Simulation summary

At the PET-MAD-S 1.6 (machine-learned potential) level, ordered Ga0.75Al0.25P0.75Sb0.25 (Pmm2) shows a volume of 22.3 Å³/atom. At the SevenNet-l3i5 (machine-learned potential) level, C36 TiCo2 (-1% uniaxial strain along [0001]) shows a volume of 12.2 Å³/atom. In the lab, unstrained TiCo2 (Fd-3m) shows a volume of 12.55 Å³/atom (diffraction). According to GGA-PBE, RuNi intermetallic (R-3m) has a volume of 12.5 Å³/atom. According to GGA-PBEsol, Mn2FeNi intermetallic (P4/mmm) has a volume of 11.2 Å³/atom. According to GGA-PBE, NbCo intermetallic (Pm-3m) has a volume of 14.7 Å³/atom. At the MACE-MPA-0 (machine-learned potential) level, ScGaO3 (scandium gallium oxide) (R-3) (R-3 order with 38% unlike pairs) shows a volume of 11.0 Å³/atom. According to GFN1-xTB (tight binding), ordered Ge0.25Si0.75 (C2) (-3% biaxial strain in the (001) plane) has a volume of 22.9 Å³/atom. At the MACE-MPA-0 (machine-learned potential) level, Sc2InN3 (scandium indium nitride) (P-3m1) shows a volume of 12.0 Å³/atom. At the GGA-PBE level, InGaO3 (indium gallium oxide) (R32) (-2.4% biaxial strain in the (0001) plane) shows a volume of 11.3 Å³/atom. When unstrained InGaO3 (P63/mmc) is measured, the volume is 11.42 Å³/atom (diffraction). According to GGA-PBEsol, Hf3GeO8 (Cmmm) (at 3 GPa) has a volume of 10.1 Å³/atom. At the GGA-PBEsol level, ordered W0.2Mo0.8C (Amm2) (+1.6% biaxial strain in the (001) plane) shows a volume of 10.4 Å³/atom. At the GGA-PBEsol level, B2 RuSc (Pm-3m) shows a volume of 15.9 Å³/atom. In the lab, it shows a volume of 16.43 Å³/atom (diffraction). At the MACE-MPA-0 (machine-learned potential) level, Li2H6SeSO10 (P1) (+1.6% biaxial strain in the (010) plane) shows a volume of 11.1 Å³/atom. At the GGA-PBEsol level, ordered SrHf0.5Ti0.5O3 (I4/m) (+3% biaxial strain in the (001) plane) shows a volume of 13.2 Å³/atom. According to GGA-PBE, Nb5C2N3 (R-3m) (-1% biaxial strain in the (10-10) plane) has a volume of 10.9 Å³/atom. According to PET-MAD-S 1.6 (machine-learned potential), MoGeC2 (P3m1) (+3% uniaxial strain along [0001]) has a volume of 12.5 Å³/atom. At the rSCAN level, WMoCSi (P3m1) shows a volume of 12.5 Å³/atom. At the PET-OMat-S (machine-learned potential) level, GaVGe2 (P3m1) shows a volume of 18.5 Å³/atom. According to PET-OMAD-S (machine-learned potential), Ag (Fm-3m) has a volume of 16.6 Å³/atom. As measured, it has a volume of 16.87 Å³/atom (diffraction). According to rev-vdW-DF2, CuSn5O6 (copper tin oxide) (P4mm) (-2.4% biaxial strain in the (001) plane) has a volume of 16.7 Å³/atom. According to CHGNet 0.3.0 (machine-learned potential), HfMoN2 (P-6m2) (+1% biaxial strain in the (11-20) plane) has a volume of 10.7 Å³/atom. At the rigid-ion Morse (force field) level, CoZnSiO4 (Imma) (+1% biaxial strain in the (100) plane) shows a volume of 10.0 Å³/atom. At the GGA-PBE level, IrPtGeSi (Pm) (+2.4% biaxial strain in the (001) plane) shows a volume of 16.0 Å³/atom. According to PET-MAD-S 1.6 (machine-learned potential), PbCdSe2 (lead cadmium selenide) (Pmn2_1) has a volume of 27.3 Å³/atom. According to r2SCAN meta-GGA, ζ-FeZn13 (+1.5% biaxial strain in the (001) plane) has a volume of 14.1 Å³/atom. Measurements on unstrained FeZn13 (C2/m) find a volume of 14.66 Å³/atom (293 K, diffraction). According to GGA-PBE, BaTaO3 (Pm-3m) has a volume of 14.0 Å³/atom. At the r2SCAN meta-GGA level, ordered In0.75Ga0.25 (Cmmm) (at 4 GPa) shows a volume of 22.5 Å³/atom. According to rigid-ion Morse (force field), Cr2O3 (chromium oxide) (R-3c) (+2.25% uniaxial strain along [11-20]) has a volume of 9.9 Å³/atom. Experimentally, unstrained Cr2O3 (R-3c) has a volume of 9.64 Å³/atom (298 K, diffraction). At the PET-OMat-S (machine-learned potential) level, Ge2SiC (P3m1) shows a volume of 18.3 Å³/atom. At the GGA-PBE level, In2GeHfO7 (Cm) shows a volume of 14.5 Å³/atom. According to optB86b-vdW, CoIr2Si6 (cobalt iridium silicide) (P-3m1) (-2% uniaxial strain along [1-100]) has a volume of 14.6 Å³/atom. According to GGA-PBEsol, Ge5Si (Imm2) (-3% uniaxial strain along [100]) has a volume of 22.0 Å³/atom.